Ag2(NH3)(N5)2 (P21/c): calculated and measured properties

Volume: measured: 12.06 Å³/atom (220 K, diffraction) | calculated: r2SCAN 12.04 Å³/atom